Computed values

Formula; Space group; Functional; Atomic volume [Å³ per atom]; experiment
V₂NiSi; #131; r2SCAN; 12; -
Hf₂ZrO; #9; r2SCAN; 17; -
Sc₄TaN₅; #87; r2SCAN; 11; -
Y₂Rh₃Cu; #166; MS2; 17; -
DyInI₃Br; #14; r2SCAN+rVV10; 40; -
ScHf₂ZrOs₄; #139; r2SCAN; 17; -
Cs₅NiO₂(O₂)₂; #2; r2SCAN+U; 25; -
Cu₅AgAl₆Si₁₁P₂₀Se₄; #1; HSE06; 19; -
NbV₅Si₂; #115; r2SCAN; 13; -
CaGeO3; Imma; r2SCAN; 10; CaGeO3 (Pnma): volume = 10.32 Å³/atom (diffraction)
LiIn₄P₃TeS; #160; r2SCAN+rVV10; 26; -
CaTiV₂O₈; #11; r2SCAN; 13; -
Re₃Si₄Te₃; #229; HSEsol; 18; -
Sc₂O; #15; PBEsol; 15; -
Cs₃Al₃Si₂₀; #223; r2SCAN; 22; -
LiBeSb; #186; r2SCAN+rVV10; 17; volume = 16.78 Å³/atom (diffraction)